Calculations on cubic BaZrO3 (Pm-3m) with HSE06 yield a lattice constant a of 4.194 Å. Measurements on it find a = 4.17 Å (perovskite).

Calculations on CsLaO12P4 (P2_1, monoclinic) with PBEsol yield a volume of 16.4 Å³ per atom. As measured, it has a volume of 16.23 Å³/atom (293 K, diffraction).

With revPBE, we obtain for Li2CdGeS4 (Pmn21) a formation energy of -0.83 eV per atom.

With r²SCAN+D4, we obtain for NdVO4 (I41/amd) a formation energy of -3.29 eV per atom.

Calculations on FeTi (Pm-3m, cubic) with r2SCAN yield a bulk modulus of 207 GPa.

With r²SCAN0, we obtain for hexagonal LuMnO3 (P6_3cm, hexagonal) a spin moment of Mn of 3.28 μB. When it is measured, the ordered moment is 3.7 μB (hexagonal YMnO3 type, for Mn, neutron diffraction).

With r²SCANh, we obtain for Heusler Co2GaTi (remark: in its own antiferromagnetic order) a net magnetic moment of 0.00 μB per atom. Measurements on it find a saturation moment per atom of 0.205 μB (L2_1).

With HSE06+D3, we obtain for DyFeO3 (Pnma) a static dielectric constant of 23.4. As measured, it has a static permittivity of 24.2 (along b, 2 K, LCR meter at 27 kHz).

With optB86b-vdW, we obtain for AuCu3-type Pd3Y a net magnetic moment of 0.00 μB per atom.

Calculations on Gd-211 (BaCuGd2O5) with LDA yield a static dielectric constant of 23.5. In experiments on BaCuGd2O5 (Pnma), the static permittivity is 16 (at 11.05 GHz).

With PBEsol, we obtain for BaCuSeF (P4/nmm) a lattice constant a of 4.166 Å and a lattice constant c of 9.047 Å. In experiments on it, a = 4.239, c = 9.122 Å.

With r²SCANh, we obtain for rock-salt ClLi (Fm-3m, cubic) a static dielectric constant of 12.3. In the lab, it shows a static permittivity of 11.95.

Calculations on A15 Cr3Ir with MS2 yield a formation energy of -0.06 eV per atom.

Calculations on B2 AgMg (Pm-3m, cubic) with rVV10 yield a bulk modulus of 66 GPa. In the lab, it shows a bulk modulus of 64.8 GPa (beta', single crystal, 350 K, from single-crystal elastic constants).

With BEEF-vdW, with its ensemble's spread, we obtain for siderite (CFeO3) (R-3c, rhombohedral) a formation energy of -1.22 eV per atom. When it is measured, the formation enthalpy is -740.6 kJ/mol (298 K).

Calculations on TiOBr (Pmmn) with rev-vdW-DF2 yield a spin moment of Ti of 0.00 μB.

With rev-vdW-DF2, we obtain for Heusler NbNi2Sn a volume of 14.6 Å³ per atom. As measured, NbNi2Sn (Fm-3m) has a volume of 14.58 Å³/atom (diffraction).

With revPBE+D3, we obtain for monoclinic CsH2O4P (P2_1/m, monoclinic) an elastic constant C33 of 33.3 GPa, an elastic constant C44 of 8.1 GPa and an elastic constant C66 of 6.2 GPa.

Calculations on fluorite-type H2Ti with revPBE yield a volume of 7.3 Å³ per atom. In the lab, it shows a volume of 7.42 Å³/atom (diffraction).

Calculations on gamma-tungsten oxide (O49W18) with MS2 yield a formation energy of -2.12 eV per atom. In experiments on it, the formation enthalpy is -13800 kJ/mol (monoclinic).

With r2SCAN, we obtain for orpiment (As2S3) a volume of 25.7 Å³ per atom. When it is measured, the volume is 23.14 Å³/atom (diffraction).

With LDA, we obtain for PdH (Fm-3m) a formation energy of -0.23 eV per atom.

Calculations on corundum-type V2O3 (R-3c) with optB88-vdW (remark: in its own antiferromagnetic order) yield a net magnetic moment of 0.00 μB per atom.

Calculations on YB6 (Pm-3m) with PBE0 yield a formation energy of -0.42 eV per atom.